First-principles data

crystal & symmetry & system & lab value & theory & remark & result \\
\hline
Ag$_2$Cu(SO$_4$)F$_2$ & Cm, No. 8 & start: HSE06 & - & spin-polarised G0W0@HSE06 & - & margin from the conduction edge up to the lowest empty d level by G0W0 from HSE06 0.34 eV \\
HfTiSbSe$_6$ & C2/m, No. 12 & - & - & r²SCAN+rVV10 & - & density 5.98 g/cm³; energy above competing phases 36 meV/atom; cohesive energy 4.40 eV/atom \\
CsCuHfS$_3$ & Cmcm, No. 63 & - & band gap = 1.7 eV (powder, diffuse reflectance) & an optimally tuned hybrid with spin-orbit coupling & - & calculated band gap 2.1 eV \\
MgCoAlGeO6 & R-3 & - & - & r2SCAN & - & calculated least direct gap 2.02 eV \\
CuOsO$_3$ & I4$_1$22, No. 98 & - & - & r²SCAN+U & - & gain of the lowest order found, collinear or not, over the try's own 0.0 meV per magnetic atom; gain of a non-collinear order with the crystal held 0.0 meV per magnetic atom; gain of a non-collinear order over the lowest collinear one 0.0 meV per magnetic atom; gain of a non-coplanar order over the lowest flat or collinear one 0.0 meV per magnetic atom; lead of the lowest order, collinear or not, over parallel spins 267 meV per magnetic atom; magnetisation with spins free to turn 0.00 T \\
VN & I4/mmm & (310) surface & - & r2SCAN & perhaps lowered by a distortion & surface energy 1.8 J/m² \\
Al$_2$VO$_4$ & P-3m1, No. 164 & - & - & r²SCAN+U & - & volume 10 Å³ per atom \\
Hg$_3$(BH$_4$)$_2$Te$_2$ & I2$_1$3, No. 199 & - & - & r²SCAN+rVV10 & with spin-orbit coupling & energy above competing phases 113 meV/atom \\
ScMo3Mn8Al6C6 & Cm & - & - & r2SCAN & - & volume 12 Å³ per atom \\
WMo$_6$Re$_2$C$_9$ & P-6m2, No. 187 & - & - & r2SCAN & - & volume 10 Å³ per atom \\
NiFe$_2$SiO$_6$ & P-1, No. 2 & - & - & r²SCAN+U & - & net magnetic moment 0.0 μB per atom \\
NbFe$_2$Rh$_3$ & P4/mmm, No. 123 & - & - & r2SCAN & - & largest atomic moment 3.44 μB; magnetisation 1.00 T; size of the spin polarisation at Fermi level 60 %; lead of parallel spins over the best other order 5 meV per magnetic atom \\
YSe$_2$F & Cmcm, No. 63 & - & - & r²SCAN+rVV10 & - & volume 21 Å³ per atom \\
LiFeP$_2$O$_7$ & P1, No. 1 & - & - & r²SCAN+U & - & density 3.11 g/cm³; energy above competing phases 185 meV/atom \\
MnFeIn$_2$O$_6$ & P2$_1$/c, No. 14 & - & - & r2SCAN & - & lead of the best altermagnetic order over the best other -16.9 meV per magnetic atom \\
VWCu2 & P-3 & - & - & r2SCAN & - & formation energy 0.0 eV per atom \\
CrAg & P4/nmm, No. 129 & - & - & r2SCAN & - & formation energy 0.0 eV per atom \\
CaTiVCoCu & Cmcm, No. 63 & - & - & r2SCAN & - & formation energy 0.0 eV per atom \\
LaNbV2Se5 & P1 & - & - & r²SCAN+rVV10 & - & density 6.21 g/cm³; energy above competing phases 106 meV/atom; cohesive energy 5.15 eV/atom \\
TeS7 & P21 & - & - & r²SCAN+rVV10 & - & shear modulus 5 GPa; Young's modulus 14 GPa \\
Zr2IrSn & P4/mmm & - & - & r2SCAN & - & volume 20 Å³ per atom \\
CuMoO$_4$ & Cmcm, No. 63 & - & CuMoO4 (P-1): formation enthalpy = -225 kcal/mol (298 K) & r²SCAN+U+rVV10 & - & formation energy -1.5 eV per atom \\
CuAu$_2$TiSe$_4$ & P-3, No. 147 & - & - & r²SCAN+rVV10 & - & volume 25 Å³ per atom \\
RaAc$_2$O$_4$ & Fd-3m, No. 227 & - & - & HSE06 & - & formation energy -3.1 eV per atom \\
LaGa3O6 & C2/c & - & - & r2SCAN & - & calculated least direct gap 3.67 eV \\
BiInWSe$_5$ & P-1, No. 2 & - & - & r²SCAN+rVV10 & - & volume 25 Å³ per atom \\
MnAu$_6$Zn & Cmce, No. 64 & - & - & r2SCAN & - & volume 17 Å³ per atom \\
Zn$_2$ZrO$_4$ & Pbcn, No. 60 & - & - & r2SCAN & - & calculated least direct gap 3.14 eV \\
Ti$_6$Ge$_5$ & Ibam, No. 72 & (001) slab & - & r2SCAN & - & work function 3.5 eV \\
Pt$_4$CuSb$_3$ & C2/m, No. 12 & - & - & r²SCAN+rVV10 & - & net magnetic moment 0.0 μB per atom \\
Mn$_2$FeS$_3$ & P4/nmm, No. 129 & (001) slab & - & r2SCAN & - & surface energy 0.2 J/m² \\
MoMn$_5$C$_2$ & Cmmm, No. 65 & - & - & r2SCAN & - & volume 12 Å³ per atom \\